HSE predicts that Na2CoSnO4 (C2/m) (+2% biaxial strain in the (001) plane) has a largest spin moment on one atom of 2.643 μB.
PBEsol+D3 gives orthorhombic MgGeN2 (Pna21) (-0.75% biaxial strain in the (001) plane) a hole mass (harmonic mean over directions) of 0.572 m_e, an energy relative to the unstrained cell of 1.362 meV/atom and a mean in-plane stress, positive in tension of -2.466 GPa.
Experiment gives BN (hexagonal layered, P63/mmc) a smallest direct gap of 6.36 eV (film, 300 K, photocurrent excitation spectroscopy). GW (G₀W₀@PBE) gives w-boron nitride (+3% axial strain in the [112̄0] direction) a computed smallest direct gap of 9.813 eV.
GGA-PBE predicts that MnFeNi₂ (Pmmm) (biaxially strained by -2% in the (100) plane) has a volume of 12 Å³/atom.
r²SCAN gives Hf3CN2 (P21/m) (+2% biaxial strain in the (001) plane) (remark: doubtful) an energy relative to the unstrained cell of 15.67 meV/atom.
PET-MAD-S 1.6 (machine-learned potential) predicts that AuAlPt₂F₁₂ (P1̄) has a formation energy of -2.0 eV/atom.
GW (G₀W₀@PBE) predicts that TiSiO₄ (titanium orthosilicate) (Cmmm) (+2.4% axial strain in the [100] direction) has a computed band gap of 2.7 eV.
GFN1-xTB (tight binding) gives SnSi₄C₅ (Cm) a transverse speed of sound in a polycrystal of 5.405 km/s and an elastic Debye temperature of 788.5 K.
DFT-LDA predicts that GeSi₅N₈ (Pm) has a computed smallest direct gap of 4.244 eV.
Experiment gives KMgBi (P4/nmm) a band gap of 0.02 eV (single crystal, 5.2 K, scanning tunnelling spectroscopy). PBE+D3 gives KMgBi (P4/nmm) a computed smallest direct gap of 0.445 eV.
PBE+U gives LiNiVO4 (Cmcm) (+5.4% shear strain between [010] and [100]) a largest spin moment on one atom of 1.754 μB.
PBE0 gives ZnSn3O4 (P4mm) a computed band gap of 2.2 eV.